Relaxed structures from a DFT study of interstitial N in Bi2Se3 (R-3m)

They can include metastable forms and reference structures, such as a clean host or a free molecule. Learned potentials proposed many of the starting structures, and made any amorphous part.

A periodic cell (Bi20NSe30, charge -3), relaxed in r2SCAN+rVV10:
51
Lattice="-10.3616 3.5894 0 -4.1447 -4.7858 -9.76 -6.217 -5.9823 9.76" pbc="T T T"
Bi -12.411 -2.531 -7.91
Bi -8.259 -2.357 -7.779
Se -10.36 -3.654 -6.325
Se -14.507 -3.642 -6.342
Se -6.283 -3.61 -6.204
Se -12.426 -0.454 -6.193
Se -16.548 -4.815 -3.523
Se -8.385 -4.821 -3.548
Se -12.488 -4.746 -3.466
Se -14.491 -1.16 -3.473
Se -10.358 -1.213 -3.458
Se -6.202 -1.244 -3.441
Bi -18.62 -5.966 -1.971
Bi -6.25 -5.992 -1.989
Bi -14.484 -5.961 -1.854
Bi -10.369 -5.983 -1.936
Bi -12.441 -2.399 -1.871
Bi -8.318 -2.446 -1.936
Bi -4.174 -2.414 -1.875
Bi -10.35 1.239 -1.926
Se -8.303 -7.181 -0.221
Se -14.641 -3.522 -0.082
Se -8.255 -0.125 -0.079
Se -12.292 0.063 -0.065
Se -16.605 -7.174 -0.028
Se -12.441 -7.156 0.035
Se -20.657 -7.136 -0.026
Se -10.384 -3.647 -0.017
Se -6.232 -3.641 -0.036
Se -4.131 0.011 0.023
Bi -14.401 -1.092 1.816
Bi -12.633 -4.752 1.915
Bi -10.286 -1.295 1.907
Bi -6.229 -1.282 1.924
Bi -2.01 -1.089 1.92
Bi -8.316 -5.13 2.242
Bi -16.88 -4.62 2.226
Bi -10.079 -8.216 2.265
N -8.295 -7.177 3.017
Se -4.07 -2.357 3.435
Se -12.415 -2.325 3.43
Se -5.814 -5.741 3.539
Se -8.26 -2.329 3.544
Se -14.536 -5.994 3.562
Se -10.773 -5.754 3.588
Se -14.43 -3.636 6.243
Se -8.275 -7.156 6.301
Se -10.333 -3.569 6.333
Se -6.258 -3.607 6.276
Bi -12.421 -4.757 7.857
Bi -8.271 -4.786 7.902

A periodic cell (Bi20NSe30, charge -1), relaxed in r2SCAN+rVV10 with forces of up to 0.22 eV/Å left:
51
Lattice="-10.3616 3.5894 0 -4.1447 -4.7858 -9.76 -6.217 -5.9823 9.76" pbc="T T T"
Bi -12.424 -2.404 -7.809
Bi -8.247 -2.377 -7.758
Se -14.509 -3.585 -6.275
Se -10.351 -3.592 -6.271
Se -6.257 -3.619 -6.206
Se -12.423 -0.065 -6.111
Se -16.562 -4.82 -3.5
Se -8.306 -4.774 -3.491
Se -12.622 -4.698 -3.526
Se -14.379 -1.097 -3.531
Se -10.353 -1.237 -3.417
Se -6.203 -1.219 -3.411
Bi -18.649 -6.105 -2.018
Bi -10.513 -5.901 -2.017
Bi -6.106 -5.93 -2.034
Bi -14.534 -5.97 -1.866
Bi -12.451 -2.379 -1.873
Bi -8.288 -2.438 -1.883
Bi -4.13 -2.382 -1.864
Bi -10.359 1.181 -1.881
Se -8.312 -7.155 -0.574
Se -20.678 -7.144 0.019
Se -16.639 -7.127 0.025
Se -12.401 -7.148 0.022
Se -6.202 -3.653 0.019
Se -14.569 -3.579 0.042
Se -10.358 -3.636 0.013
Se -12.43 -0.014 0.044
Se -8.284 0 0.05
Se -4.141 0.011 0.037
N -8.258 -7.2 1.294
Bi -8.287 -4.928 2.022
Bi -12.478 -4.815 1.987
Bi -14.49 -1.193 1.959
Bi -10.333 -1.234 1.973
Bi -6.224 -1.226 1.959
Bi -2.063 -1.155 1.958
Bi -10.213 -8.309 2.062
Bi -16.703 -4.723 2.076
Se -12.422 -2.392 3.514
Se -4.121 -2.372 3.5
Se -8.271 -2.333 3.548
Se -14.422 -6.031 3.588
Se -10.41 -5.933 3.61
Se -6.162 -5.912 3.617
Se -14.508 -3.788 6.233
Se -8.271 -7.171 6.334
Se -10.366 -3.594 6.346
Se -6.262 -3.611 6.274
Bi -12.432 -4.799 7.89
Bi -8.275 -4.769 7.886

A periodic cell (Bi20NSe30, charge +1), relaxed in r2SCAN+rVV10 with forces of up to 0.23 eV/Å left:
51
Lattice="-10.3616 3.5894 0 -4.1447 -4.7858 -9.76 -6.217 -5.9823 9.76" pbc="T T T"
Bi -12.404 -2.34 -7.87
Bi -8.234 -2.336 -7.865
Se -14.48 -3.56 -6.317
Se -6.185 -3.553 -6.306
Se -10.327 -3.513 -6.303
Se -12.459 0.01 -6.321
Se -16.571 -4.775 -3.532
Se -12.406 -4.773 -3.533
Se -8.247 -4.768 -3.546
Se -14.472 -1.212 -3.535
Se -10.335 -1.17 -3.526
Se -6.14 -1.157 -3.522
Bi -14.489 -5.952 -1.957
Bi -6.195 -5.983 -1.983
Bi -10.317 -5.926 -1.987
Bi -12.401 -2.398 -1.968
Bi -8.27 -2.361 -1.999
Bi -4.133 -2.428 -1.996
Bi -18.614 -5.921 -1.927
Bi -10.318 1.198 -1.919
Se -12.411 -7.146 -0.052
Se -6.118 -3.516 -0.107
Se -8.296 0.034 -0.062
Se -4.112 0.039 -0.07
Se -8.239 -7.169 -0.04
Se -16.547 -7.053 0.014
Se -14.456 -3.57 -0.024
Se -10.251 -3.55 -0.038
Se -12.462 -0.007 0.003
Bi -8.156 -4.746 1.847
Bi -14.518 -1.176 1.84
Bi -10.327 -8.355 1.897
Bi -12.347 -4.766 1.907
Bi -10.33 -1.194 1.913
Bi -2.024 -1.177 1.923
Bi -6.182 -1.12 1.924
Bi -16.53 -4.657 1.971
N -6.208 -5.899 2.679
Se -14.363 -5.956 3.449
Se -10.21 -5.923 3.429
Se -12.445 -2.363 3.449
Se -4.146 -2.361 3.426
Se -8.229 -2.362 3.453
Se -16.549 -2.91 4.444
Se -8.241 -7.106 6.187
Se -10.361 -3.57 6.248
Se -6.164 -3.529 6.239
Se -14.463 -3.595 6.283
Bi -8.231 -4.686 7.791
Bi -12.311 -4.815 7.867
Se -6.217 -5.957 9.729

A periodic cell (Bi20NSe30, charge +1, atomic moments summing to 1.4 μB), relaxed in r2SCAN+rVV10 with forces of up to 0.46 eV/Å left:
51
Lattice="-10.3616 3.5894 0 -4.1447 -4.7858 -9.76 -6.217 -5.9823 9.76" pbc="T T T"
Bi -12.397 -2.356 -7.826
Bi -8.236 -2.354 -7.83
Se -14.458 -3.562 -6.281
Se -10.314 -3.54 -6.286
Se -6.167 -3.541 -6.283
Se -12.359 0.081 -6.326
Se -12.399 -4.775 -3.553
Se -16.564 -4.789 -3.538
Se -8.257 -4.761 -3.548
Se -14.452 -1.164 -3.544
Se -10.326 -1.161 -3.532
Se -6.157 -1.143 -3.515
Bi -14.466 -5.969 -1.991
Bi -6.185 -5.966 -2.019
Bi -10.336 -5.918 -1.977
Bi -12.404 -2.371 -2.014
Bi -8.265 -2.355 -1.993
Bi -18.614 -5.953 -1.947
Bi -4.124 -2.389 -1.936
Bi -10.319 1.205 -1.905
Se -8.255 -7.159 -0.079
Se -14.438 -3.573 -0.071
Se -6.173 -3.545 -0.067
Se -16.532 -7.074 0.004
Se -12.4 -7.142 -0.039
Se -10.277 -3.566 -0.027
Se -12.435 -0.011 0.001
Se -8.272 0.019 -0.007
Se -4.089 0.024 -0.002
Bi -8.222 -4.769 1.769
Bi -16.527 -4.743 1.77
Bi -14.488 -1.196 1.785
Bi -10.318 -8.355 1.907
Bi -12.374 -4.766 1.919
Bi -10.318 -1.193 1.942
Bi -6.178 -1.164 1.935
Bi -2.033 -1.183 1.94
N -6.179 -5.898 2.606
Se -14.474 -5.905 3.434
Se -10.251 -5.947 3.429
Se -8.23 -2.419 3.443
Se -4.124 -2.41 3.439
Se -12.446 -2.369 3.452
Se -6.192 -6.069 4.393
Se -8.272 -7.162 6.296
Se -14.444 -3.624 6.308
Se -10.343 -3.602 6.257
Se -6.189 -3.557 6.259
Bi -12.353 -4.814 7.853
Bi -8.262 -4.741 7.856
Se -16.553 -2.389 9.745

A periodic cell (Bi20NSe30, atomic moments summing to 0.7 μB), relaxed in r2SCAN+rVV10 with forces of up to 0.31 eV/Å left:
51
Lattice="-10.3616 3.5894 0 -4.1447 -4.7858 -9.76 -6.217 -5.9823 9.76" pbc="T T T"
Bi -12.402 -2.362 -7.866
Bi -8.235 -2.359 -7.866
Se -14.474 -3.579 -6.31
Se -6.183 -3.564 -6.301
Se -10.324 -3.53 -6.291
Se -12.462 -0.024 -6.297
Se -16.556 -4.778 -3.515
Se -12.412 -4.795 -3.522
Se -8.248 -4.791 -3.535
Se -14.496 -1.204 -3.533
Se -10.337 -1.16 -3.542
Se -6.15 -1.119 -3.509
Bi -10.31 -5.956 -1.966
Bi -6.183 -5.977 -1.97
Bi -12.415 -2.4 -1.978
Bi -4.116 -2.385 -1.983
Bi -8.27 -2.344 -2.02
Bi -14.478 -5.958 -1.935
Bi -18.605 -5.943 -1.918
Bi -10.324 1.196 -1.918
Se -10.306 -3.541 -0.081
Se -6.168 -3.507 -0.107
Se -12.4 0.02 -0.051
Se -20.704 -7.166 -0.02
Se -12.403 -7.165 -0.035
Se -8.265 -7.18 -0.034
Se -14.431 -3.581 -0.035
Se -8.285 -0.005 -0.036
Se -4.089 0 -0.025
Se -16.541 -7.056 0.054
Bi -8.163 -4.717 1.764
Bi -14.534 -1.138 1.769
Bi -10.313 -8.35 1.906
Bi -12.34 -4.764 1.911
Bi -10.35 -1.195 1.917
Bi -2.038 -1.179 1.92
Bi -6.187 -1.134 1.928
Bi -16.517 -4.617 2.127
N -6.171 -5.707 2.489
Se -10.197 -5.931 3.424
Se -12.479 -2.366 3.439
Se -8.239 -2.38 3.444
Se -4.14 -2.377 3.436
Se -14.351 -5.995 3.46
Se -16.534 -2.786 4.25
Se -8.261 -7.161 6.255
Se -14.423 -3.608 6.323
Se -10.357 -3.583 6.272
Se -6.172 -3.574 6.253
Bi -8.25 -4.735 7.814
Bi -12.358 -4.766 7.891

A periodic cell (Bi20NSe30, charge +3), relaxed in r2SCAN+rVV10 with forces of up to 0.49 eV/Å left:
51
Lattice="-10.3616 3.5894 0 -4.1447 -4.7858 -9.76 -6.217 -5.9823 9.76" pbc="T T T"
Bi -12.383 -2.369 -7.84
Bi -8.232 -2.368 -7.836
Se -14.453 -3.554 -6.263
Se -10.305 -3.556 -6.304
Se -6.161 -3.531 -6.281
Se -12.374 0.058 -6.333
Se -8.27 -4.771 -3.571
Se -14.468 -1.19 -3.566
Se -16.57 -4.796 -3.546
Se -12.388 -4.757 -3.55
Se -10.346 -1.169 -3.537
Se -6.153 -1.149 -3.539
Bi -14.465 -5.959 -1.996
Bi -6.217 -5.99 -2.031
Bi -10.328 -5.874 -1.961
Bi -12.448 -2.368 -2.035
Bi -8.263 -2.354 -2.037
Bi -4.186 -2.442 -1.966
Bi -18.604 -5.926 -1.926
Bi -10.294 1.194 -1.931
Se -8.236 -7.161 -0.079
Se -12.392 -7.144 -0.065
Se -6.107 -3.509 -0.144
Se -8.277 0.033 -0.063
Se -4.108 0.038 -0.084
Se -16.538 -7.087 -0.005
Se -10.22 -3.595 0.003
Se -14.459 -3.55 -0.042
Se -12.499 -0.025 0.053
Bi -16.539 -4.807 1.811
Bi -8.32 -4.758 1.795
Bi -14.419 -1.174 1.81
Bi -10.324 -8.372 1.885
Bi -12.433 -4.754 1.889
Bi -10.299 -1.152 1.934
Bi -6.17 -1.167 1.916
Bi -1.996 -1.169 1.96
N -6.215 -6.082 2.98
Se -14.473 -5.93 3.439
Se -10.274 -5.922 3.394
Se -8.238 -2.408 3.426
Se -4.113 -2.374 3.422
Se -12.417 -2.348 3.434
Se -6.201 -6.032 4.688
Se -8.195 -7.107 6.154
Se -14.49 -3.622 6.236
Se -6.167 -3.519 6.227
Se -10.331 -3.588 6.253
Bi -8.24 -4.697 7.848
Bi -12.288 -4.836 7.857
Se -16.557 -2.392 9.72

A periodic cell (Bi20NSe30, charge +2, atomic moments summing to 0.7 μB), relaxed in r2SCAN+rVV10 with forces of up to 0.44 eV/Å left:
51
Lattice="-10.3616 3.5894 0 -4.1447 -4.7858 -9.76 -6.217 -5.9823 9.76" pbc="T T T"
Bi -8.288 -2.406 -7.968
Bi -12.442 -2.406 -7.871
N -6.125 -3.552 -6.976
Se -10.32 -3.582 -6.363
Se -12.479 0.016 -6.358
Se -14.529 -3.554 -6.34
Se -5.987 -3.468 -5.231
Se -16.594 -4.791 -3.551
Se -12.409 -4.749 -3.551
Se -6.246 -1.171 -3.551
Se -8.314 -4.804 -3.518
Se -14.533 -1.254 -3.544
Se -10.377 -1.237 -3.52
Bi -18.687 -5.974 -2.051
Bi -14.504 -5.96 -2.023
Bi -10.381 -6.013 -1.989
Bi -6.241 -6.004 -1.954
Bi -4.142 -2.375 -1.959
Bi -10.357 1.191 -2.014
Bi -12.367 -2.459 -1.939
Bi -8.307 -2.393 -1.932
Se -12.442 -7.169 -0.087
Se -10.391 -3.57 -0.077
Se -6.231 -3.611 -0.051
Se -8.295 0.008 -0.069
Se -4.144 -0.013 -0.096
Se -16.486 -7.229 -0.017
Se -8.336 -7.205 -0.033
Se -14.528 -3.588 -0.044
Se -12.445 0.092 -0.011
Bi -10.352 -8.382 1.746
Bi -2.069 -1.204 1.785
Bi -16.579 -4.777 1.907
Bi -12.449 -4.791 1.899
Bi -8.283 -4.799 1.919
Bi -14.504 -1.191 1.903
Bi -10.356 -1.19 1.91
Bi -6.227 -1.209 1.875
Se -14.513 -6.023 3.416
Se -10.379 -6.012 3.404
Se -12.431 -2.381 3.443
Se -4.117 -2.344 3.409
Se -6.225 -5.976 3.462
Se -8.293 -2.381 3.45
Se -8.317 -7.204 6.208
Se -14.5 -3.594 6.194
Se -10.376 -3.579 6.198
Se -6.205 -3.597 6.179
Bi -8.306 -4.793 7.732
Bi -12.442 -4.7 7.793
Se -16.563 -2.395 9.678

A periodic cell (Bi20NSe30, charge +1, atomic moments summing to 1.4 μB), relaxed in r2SCAN+rVV10 with forces of up to 0.40 eV/Å left:
51
Lattice="-10.3616 3.5894 0 -4.1447 -4.7858 -9.76 -6.217 -5.9823 9.76" pbc="T T T"
Bi -12.399 -2.55 -7.91
Bi -8.266 -2.356 -7.839
Se -14.486 -3.621 -6.319
Se -10.318 -3.62 -6.312
Se -6.102 -3.525 -6.328
Se -12.424 -0.443 -5.687
Se -8.272 -4.736 -3.55
Se -16.577 -4.77 -3.543
Se -12.447 -4.76 -3.53
Se -14.501 -1.165 -3.503
Se -10.307 -1.203 -3.464
Se -6.22 -1.166 -3.501
Bi -18.635 -5.951 -1.969
Bi -14.523 -5.957 -1.983
Bi -6.208 -5.965 -1.984
Bi -10.38 -5.938 -2.012
Bi -8.235 -2.426 -1.955
Bi -10.353 1.25 -1.951
Bi -12.412 -2.363 -1.934
Bi -4.125 -2.333 -1.946
Se -12.434 -7.136 -0.067
Se -8.258 -7.091 -0.09
Se -14.511 -3.546 -0.057
Se -20.683 -7.154 -0.024
Se -16.561 -7.151 0
Se -10.373 -3.584 -0.034
Se -6.188 -3.582 -0.04
Se -12.416 0.024 -0.031
Se -4.114 0.02 -0.024
Se -8.271 0.052 0.036
Bi -10.345 -8.236 1.767
Bi -16.57 -4.645 1.79
Bi -12.456 -4.76 1.92
Bi -8.281 -4.718 1.909
Bi -10.371 -1.22 1.912
Bi -6.152 -1.219 1.909
Bi -14.479 -1.143 1.913
Bi -2.021 -1.14 1.899
N -18.641 -5.298 2.713
Se -10.356 -5.936 3.436
Se -6.208 -5.926 3.444
Se -14.559 -5.94 3.45
Se -12.44 -2.375 3.473
Se -8.261 -2.353 3.47
Se -4.086 -2.348 3.474
Se -8.264 -7.159 6.236
Se -14.493 -3.566 6.25
Se -10.353 -3.585 6.241
Se -6.201 -3.576 6.232
Bi -8.264 -4.758 7.797
Bi -12.41 -4.741 7.802

A periodic cell (Bi20NSe30, charge +1, atomic moments summing to 1.4 μB), relaxed in r2SCAN+rVV10 with forces of up to 0.32 eV/Å left:
51
Lattice="-10.3616 3.5894 0 -4.1447 -4.7858 -9.76 -6.217 -5.9823 9.76" pbc="T T T"
Bi -12.417 -2.425 -7.756
Bi -8.274 -2.404 -7.791
Se -14.513 -3.627 -6.219
Se -10.33 -3.617 -6.243
Se -6.225 -3.582 -6.231
Se -12.439 0.009 -6.244
Se -16.683 -4.847 -3.463
Se -12.477 -4.731 -3.463
Se -8.311 -4.744 -3.461
Se -14.566 -1.222 -3.495
Se -10.384 -1.22 -3.482
Se -6.213 -1.214 -3.494
Bi -14.533 -6.009 -1.937
Bi -6.271 -6.029 -1.92
Bi -10.396 -5.786 -1.863
Bi -12.501 -2.35 -1.927
Bi -8.282 -2.356 -1.921
Bi -4.178 -2.434 -1.93
Bi -10.377 1.138 -1.913
Bi -18.669 -6.137 -1.838
Se -16.591 -7.22 0.025
Se -12.44 -7.199 -0.027
Se -8.345 -7.203 -0.013
Se -14.532 -3.6 0
Se -10.384 -3.59 -0.026
Se -6.245 -3.617 0.018
Se -12.459 0.011 0.032
Se -8.274 0.004 0.025
Se -4.126 -0.038 0.046
Se -10.378 3.508 0.092
Bi -16.606 -4.798 1.922
Bi -8.303 -4.841 1.917
Bi -14.533 -1.241 1.933
Bi -10.409 -1.157 1.932
Bi -6.238 -1.228 1.928
Bi -10.371 -8.391 1.962
Bi -12.456 -4.81 1.952
Bi -2.078 -1.208 1.992
Se -8.338 -2.393 3.443
Se -14.531 -5.972 3.496
Se -10.378 -5.992 3.499
Se -6.244 -6.002 3.498
Se -12.43 -2.403 3.492
Se -4.162 -2.42 3.506
Se -6.303 -3.093 5.749
Se -8.314 -7.241 6.309
Se -14.494 -3.661 6.304
Se -10.298 -3.638 6.309
N -6.231 -4.442 6.879
Bi -12.402 -4.814 7.829
Bi -8.293 -4.933 7.967

A periodic cell (Bi20NSe30, atomic moments summing to 0.7 μB), relaxed in r2SCAN+rVV10:
51
Lattice="-10.3616 3.5894 0 -4.1447 -4.7858 -9.76 -6.217 -5.9823 9.76" pbc="T T T"
Se -4.196 -4.741 -9.637
Bi -8.303 -2.414 -7.867
Bi -12.435 -2.369 -7.805
Se -10.348 -3.563 -6.264
Se -12.416 0.035 -6.259
Se -14.47 -3.573 -6.243
Se -6.251 -3.55 -6.247
Se -16.656 -4.854 -3.46
Se -8.305 -4.776 -3.486
Se -12.448 -4.738 -3.475
Se -6.166 -1.268 -3.484
Se -14.522 -1.223 -3.484
Se -10.336 -1.081 -3.455
Bi -14.545 -5.957 -1.917
Bi -6.257 -6.001 -1.943
Bi -10.396 -5.93 -1.941
Bi -8.305 -2.353 -1.923
Bi -4.138 -2.429 -1.908
Bi -12.414 -2.337 -1.935
Bi -18.796 -5.977 -1.828
Bi -10.416 1.342 -1.821
Se -16.591 -7.182 -0.041
Se -12.433 -7.16 0.005
Se -8.321 -7.14 0.048
Se -14.502 -3.567 -0.025
Se -10.334 -3.552 0.008
Se -6.243 -3.598 0.018
Se -8.267 0.043 -0.031
Se -4.084 -0.043 0.021
Se -12.429 0.022 0.062
Bi -16.59 -4.78 1.897
Bi -12.419 -4.762 1.878
Bi -14.517 -1.188 1.935
Bi -6.219 -1.18 1.941
Bi -10.3 -1.139 1.902
Bi -10.381 -8.328 1.993
Bi -8.272 -4.767 1.956
Bi -2.102 -1.188 2.004
Se -14.496 -5.993 3.413
Se -12.386 -2.346 3.423
Se -6.201 -5.991 3.507
Se -10.385 -5.913 3.505
Se -8.272 -2.352 3.501
Se -4.181 -2.393 3.519
Se -14.004 -3.797 5.792
Se -8.347 -7.173 6.303
Se -10.284 -3.597 6.273
Se -6.255 -3.533 6.294
N -15.182 -3.181 6.998
Bi -12.321 -4.846 7.77
Bi -8.288 -4.761 7.84

A periodic cell (Bi20NSe30, charge -1), relaxed in r2SCAN+rVV10 with forces of up to 0.15 eV/Å left:
51
Lattice="-10.3616 3.5894 0 -4.1447 -4.7858 -9.76 -6.217 -5.9823 9.76" pbc="T T T"
Bi -12.414 -2.404 -7.862
Bi -8.095 -2.494 -7.782
Bi -6.245 -5.765 -7.647
N -5.966 -3.361 -7.403
Se -10.464 -3.621 -6.325
Se -14.478 -3.547 -6.297
Se -12.449 0.014 -6.349
Se -6.712 -3.889 -5.644
Se -16.581 -4.773 -3.567
Se -12.422 -4.765 -3.519
Se -8.33 -4.814 -3.457
Se -14.424 -1.164 -3.53
Se -10.352 -1.209 -3.537
Se -6.208 -1.195 -3.515
Bi -18.634 -6.015 -1.959
Bi -14.519 -5.968 -2.009
Bi -6.193 -5.996 -1.985
Bi -8.289 -2.37 -1.959
Bi -4.123 -2.385 -1.962
Bi -12.416 -2.344 -1.962
Bi -10.349 1.219 -1.972
Bi -10.431 -6.01 -1.936
Se -12.438 -7.12 -0.103
Se -8.168 -7.134 -0.142
Se -14.492 -3.624 -0.081
Se -6.214 -3.591 -0.062
Se -8.315 -0.008 -0.057
Se -16.499 -7.212 -0.025
Se -10.335 -3.572 -0.031
Se -4.171 -0.013 -0.005
Se -12.424 0.095 -0.007
Bi -10.31 -8.342 1.743
Bi -16.544 -4.829 1.867
Bi -12.422 -4.76 1.877
Bi -8.285 -4.799 1.873
Bi -14.523 -1.186 1.854
Bi -10.385 -1.151 1.884
Bi -6.262 -1.212 1.906
Se -14.443 -5.96 3.435
Se -10.372 -6 3.41
Se -6.206 -6.003 3.409
Se -4.267 -2.484 3.433
Se -12.44 -2.359 3.432
Se -8.335 -2.416 3.435
Se -8.286 -7.17 6.224
Se -14.484 -3.603 6.224
Se -10.369 -3.626 6.226
Se -6.233 -3.625 6.266
Bi -12.405 -4.775 7.806
Bi -8.29 -4.806 7.817
Se -16.543 -2.401 9.635

A periodic cell (Bi20NSe30, charge -1), relaxed in r2SCAN+rVV10 with forces of up to 0.13 eV/Å left:
51
Lattice="-10.3616 3.5894 0 -4.1447 -4.7858 -9.76 -6.217 -5.9823 9.76" pbc="T T T"
Bi -12.393 -2.405 -7.906
Bi -8.25 -2.378 -7.875
Se -14.454 -3.59 -6.329
Se -6.18 -3.57 -6.315
Se -10.325 -3.54 -6.291
Se -12.464 -0.094 -6.281
Se -16.527 -4.776 -3.51
Se -12.393 -4.798 -3.503
Se -8.258 -4.811 -3.521
Se -14.514 -1.204 -3.505
Se -10.341 -1.16 -3.545
Se -6.158 -1.151 -3.512
Bi -8.271 -2.352 -2.03
Bi -4.128 -2.387 -1.961
Bi -18.594 -5.969 -1.933
Bi -10.289 -5.981 -1.939
Bi -6.175 -5.986 -1.937
Bi -14.459 -5.937 -1.932
Bi -12.416 -2.408 -1.938
Bi -10.32 1.191 -1.944
Se -14.443 -3.566 -0.052
Se -10.337 -3.556 -0.084
Se -6.194 -3.491 -0.106
Se -12.317 0.052 -0.109
Se -20.664 -7.157 -0.038
Se -12.393 -7.191 -0.021
Se -8.261 -7.176 -0.008
Se -16.535 -7.114 0.024
Se -8.269 -0.036 -0.037
Se -4.075 -0.013 -0.003
Bi -8.093 -4.707 1.794
Bi -14.495 -1.094 1.787
Bi -10.311 -8.324 1.908
Bi -12.364 -4.764 1.928
Bi -10.342 -1.21 1.898
Bi -2.02 -1.166 1.897
Bi -6.169 -1.141 1.931
Bi -16.576 -4.693 2.25
N -6.094 -5.398 2.493
Se -10.293 -5.94 3.425
Se -12.47 -2.365 3.444
Se -8.233 -2.346 3.449
Se -4.085 -2.336 3.448
Se -14.409 -6.014 3.494
Se -6.435 -6.334 4.099
Se -6.169 -3.607 6.247
Se -8.297 -7.212 6.283
Se -14.378 -3.584 6.285
Se -10.325 -3.575 6.266
Bi -8.254 -4.771 7.809
Bi -12.375 -4.733 7.851

A periodic cell (Bi20NSe30, charge +2, atomic moments summing to 0.7 μB), relaxed in r2SCAN+rVV10 with forces of up to 0.33 eV/Å left:
51
Lattice="-10.3616 3.5894 0 -4.1447 -4.7858 -9.76 -6.217 -5.9823 9.76" pbc="T T T"
Bi -8.384 -2.333 -7.991
Bi -12.449 -2.401 -7.862
N -5.8 -3.834 -6.939
Se -10.347 -3.563 -6.353
Se -14.519 -3.576 -6.329
Se -12.445 0.028 -6.345
Se -6.067 -3.783 -5.214
Se -14.637 -1.144 -3.673
Se -16.585 -4.78 -3.553
Se -12.407 -4.789 -3.546
Se -8.371 -4.795 -3.46
Se -10.36 -1.227 -3.523
Se -6.244 -1.112 -3.513
Bi -18.691 -5.973 -2.084
Bi -14.494 -5.958 -2.022
Bi -10.416 -6.044 -1.955
Bi -4.164 -2.318 -1.966
Bi -10.369 1.193 -2.018
Bi -6.278 -6.006 -1.932
Bi -12.331 -2.462 -1.926
Bi -8.286 -2.346 -1.927
Se -12.448 -7.188 -0.057
Se -8.303 -7.191 -0.057
Se -14.523 -3.554 -0.062
Se -10.453 -3.546 -0.127
Se -12.447 0.023 -0.079
Se -8.305 0.028 -0.058
Se -4.131 0.005 -0.087
Se -6.236 -3.598 -0.049
Se -16.476 -7.188 0.054
Bi -10.34 -8.434 1.796
Bi -2.006 -1.201 1.776
Bi -12.466 -4.791 1.909
Bi -8.279 -4.8 1.93
Bi -16.577 -4.731 1.908
Bi -14.486 -1.152 1.886
Bi -10.364 -1.183 1.902
Bi -6.216 -1.196 1.878
Se -14.534 -5.986 3.431
Se -10.395 -6.016 3.405
Se -12.436 -2.372 3.441
Se -8.292 -2.378 3.436
Se -4.099 -2.307 3.409
Se -6.233 -5.922 3.462
Se -8.324 -7.184 6.201
Se -14.51 -3.593 6.179
Se -10.376 -3.578 6.195
Se -6.202 -3.599 6.171
Bi -8.318 -4.788 7.734
Bi -12.447 -4.723 7.778
Se -16.546 -2.39 9.654

A periodic cell (Bi38NSe57, charge +2, atomic moments summing to 0.7 μB), relaxed in r2SCAN+rVV10 with forces of up to 0.27 eV/Å left:
96
Lattice="-4.1447 9.5717 -9.76 -14.5063 3.5894 0 -4.1447 11.9646 9.76" pbc="T T T"
Bi -16.6 11.962 -7.837
Bi -12.438 11.958 -7.814
Bi -8.286 11.962 -7.838
Se -4.148 7.173 -6.295
Se -14.512 10.771 -6.296
Se -10.347 10.773 -6.294
Se -6.201 10.774 -6.301
Se -8.301 14.345 -6.304
Se -16.55 14.39 -6.325
Se -12.455 14.38 -6.315
Se -10.369 5.98 -3.515
Se -6.193 5.984 -3.495
Se -16.566 9.583 -3.477
Se -12.438 9.581 -3.509
Se -8.255 9.569 -3.513
Se -4.101 9.569 -3.469
Se -14.519 13.168 -3.466
Se -10.344 13.171 -3.486
Se -6.175 13.174 -3.476
Se -12.444 16.709 -3.45
Se -8.284 16.734 -3.458
Se -16.603 16.756 -3.439
Bi -8.28 4.809 -1.988
Bi -14.49 8.368 -1.961
Bi -10.355 8.385 -1.993
Bi -6.197 8.359 -1.959
Bi -12.42 11.981 -1.964
Bi -8.261 11.96 -1.984
Bi -4.108 4.797 -1.92
Bi -16.587 11.978 -1.939
Bi -14.52 15.529 -1.864
Bi -10.281 15.519 -1.872
Bi -18.641 15.568 -1.898
Bi -6.206 15.566 -1.916
Bi -12.398 19.164 -1.868
Bi -8.278 19.153 -1.921
Bi -16.591 19.144 -1.846
Se -8.279 7.163 -0.057
Se -10.363 10.774 -0.053
Se -6.221 3.566 -0.039
Se -2.062 3.6 -0.011
Se -12.417 7.186 -0.035
Se -4.132 7.179 0.005
Se -6.238 10.752 0.003
Se -16.575 14.332 0.027
Se -12.447 14.345 -0.006
Se -8.307 14.363 -0.043
Se -18.664 17.934 0.015
Se -14.52 17.938 0.012
Se -10.375 17.944 -0.017
Se -16.587 21.549 0.016
Se -12.439 21.52 -0.019
Se -20.719 21.552 0.002
Se -10.357 3.699 0.06
Se -14.407 10.714 0.064
Bi -8.278 9.58 1.723
Bi -10.37 5.957 1.813
Bi -12.455 9.568 1.813
Bi -14.509 5.981 1.908
Bi -6.236 5.99 1.923
Bi -4.153 9.538 1.949
Bi -16.593 9.553 1.924
Bi -10.384 13.146 1.925
Bi -16.587 16.745 1.944
Bi -12.448 16.738 1.93
Bi -8.297 16.744 1.93
Bi -18.661 20.345 1.927
Bi -14.514 20.328 1.934
Bi -10.367 20.337 1.92
Bi -6.23 13.144 1.969
Bi -14.51 13.153 1.951
N -10.237 8.434 2.853
Se -14.47 8.381 3.439
Se -6.279 8.362 3.429
Se -8.319 11.9 3.425
Se -16.589 11.949 3.483
Se -12.418 11.924 3.453
Se -18.677 15.546 3.48
Se -14.509 15.547 3.483
Se -10.361 15.542 3.46
Se -6.242 15.552 3.472
Se -16.582 19.144 3.473
Se -12.424 19.14 3.464
Se -10.095 8.527 4.579
Se -14.497 10.803 6.313
Se -10.399 10.786 6.324
Se -6.227 10.762 6.299
Se -16.574 14.356 6.285
Se -12.434 14.353 6.288
Se -8.292 14.37 6.3
Se -18.662 17.945 6.265
Bi -14.5 13.148 7.828
Bi -6.208 13.163 7.84
Bi -16.585 16.759 7.797
Bi -10.349 13.257 7.879
Se -18.644 15.556 9.743
